First-principles data

HSE06+BSE run on B1 potassium fluoride, (111) in-plane biaxial strain of +0.8% finished: binding energy of the lowest Q = 0 exciton = 1.698 eV, lowest bright exciton energy = 6.328 eV, index of refraction at 589 nm (excitons included) = 1.479 [expt.: unstrained KF (Fm-3m): exciton binding energy = 0.9 eV (tightly bound (Frenkel) exciton); unstrained KF (cubic, Fm-3m): refractive index = 1.35 (at 589 nm)]
PBEsol run on strontium metavanadate [#12] finished: Debye temperature from elastic constants = 319.8 K
PET-OMat-S (machine-learned potential) run on VFeSb [#216], +1.5% uniaxial strain parallel to [001] finished: lattice thermal conductivity at 300 K, averaged over x, y and z = 17.24 W/(m K), basal-plane (⊥ c) lattice thermal conductivity at T = 300 K = 17.73 W/(m K), κL along the c axis at 300 K = 16.25 W/(m K), orientation-averaged phonon thermal conductivity at 300 K for isotopically pure material = 17.35 W/(m K) [expt.: unstrained VFeSb (F-43m): thermal conductivity = 13 W/(m K) (300 K); unstrained VFeSb (half-Heusler, F-43m): thermal conductivity = 13 W/(m K) (298 K)]
r2SCAN run on SnGeSe4 [#5], -3% uniaxial strain parallel to [100] finished: strain energy = 1.134 meV/atom, stress along the uniaxial loading direction (positive for tension) = -0.410 GPa
MACE-MPA-0 (machine-learned potential) run on VMo [#129] finished: average volume per atom = 14.7 A^3/atom
PET-OMat-S (machine-learned potential) run on YAgTe2 [#19] finished: average volume per atom = 30.1 A^3/atom
PBEsol run on Cs2Na2OI2 [#139] finished: static k value = 10.1
LDA run on HfZnCuAl [#216] finished: average volume per atom = 14.6 A^3/atom
HSE06 run on BaCu2GeSe4 [I222] finished: electron effective mass m* = 0.38 m_0
LDA run on MoIr2Al [#123] finished: enthalpy of formation = -0.63 eV per atom
HSE06 run on GaSiO3 [#162] finished: theoretical bandgap energy = 5.45 eV
r2SCAN run on CaLaSe2 [#123] finished: average volume per atom = 27.5 A^3/atom
PBEsol run on NaHg2AlS4 [#121] finished: electron effective mass m* = 0.15 m_0
MACE-MPA-0 (machine-learned potential) run on LiAgCaPbBr6 [#146] finished: enthalpy of formation = -1.40 eV per atom
PBEsol run on Ag2GaBS4 [I-4] finished: enthalpy of formation = -0.41 eV per atom
HSE06 run on Y2AgGe [#38] finished: enthalpy of formation = -0.68 eV per atom
PBEsol run on TaPd2Ni [#123] finished: lowest optical phonon frequency at Γ (imaginary shown as negative) = 113.0 cm⁻¹
GW (G₀W₀@HSE06) run on Ba2InO3F [#129], +2% equibiaxial strain in (001), other strain components zero finished: theoretical bandgap energy = 3.97 eV [expt.: unstrained Ba2InO3F (P4/nmm): band gap = 4.28 eV (powder, diffuse reflectance)]
SevenNet-l3i5 (machine-learned potential) run on InAuZrCl6 [#156] (remark: doubtful: it relaxed to a cell whose proportions differ from the given one's by over 8%) finished: average volume per atom = 39.2 A^3/atom
PBEsol run on Li3H2At [#139] finished: static k value = 18.9
LDA run on Zn4Si3GeN8 [#1] finished: theoretical direct gap Eg,dir = 3.458 eV
PET-OMat-S (machine-learned potential) run on Hg2Mg4SeTe5 [#156], +1.6% uniaxial deformation along [11-20], cell otherwise fixed finished: lowest optical phonon frequency at Γ (imaginary shown as negative) = 15.98 cm⁻¹
optB88-vdW run on SrCaGe2Se4 [#10], (001) in-plane biaxial strain of -1.2% finished: strain energy = 1.963 meV/atom, average in-plane stress (tensile positive) = -1.005 GPa
r2SCAN run on SnGe6Si [#156], at p = 1 GPa finished: dilatation ΔV/V = -1.405 %
PBEsol run on OsAlO4 [#14] finished: magnetization M = 0.10 μ_B/atom
PET-OMat-S (machine-learned potential) run on La2ScZn [#99] finished: bulk modulus = 30 GPa
rVV10 run on Sb4Se4BrCl3 [#156], -2.4% uniaxial strain parallel to [1-100] finished: average volume per atom = 28.9 A^3/atom
rVV10 run on H2GaBr5 [#1] finished: directionally averaged hole effective mass (harmonic mean) = 1.105 m_0, Voigt–Reuss–Hill shear modulus = 5.74 GPa, modulus of elasticity (Hill average) = 14.32 GPa, νH = 0.247
r2SCAN run on AgIn2SbTe2 [#119] finished: lowest optical phonon frequency at Γ (imaginary shown as negative) = 29.78 cm⁻¹
r2SCAN run on Al4NP2As [#160] finished: enthalpy of formation = -0.64 eV per atom
LDA run on CdAl2 [#225] finished: lowest optical phonon frequency at Γ (imaginary shown as negative) = 206.1 cm⁻¹
r2SCAN run on Al5P3As2 [#160], (0001) in-plane biaxial strain of -1.2% (remark: without LO-TO splitting) finished: highest phonon wavenumber at q = 0 (without LO–TO splitting) = 477 cm⁻¹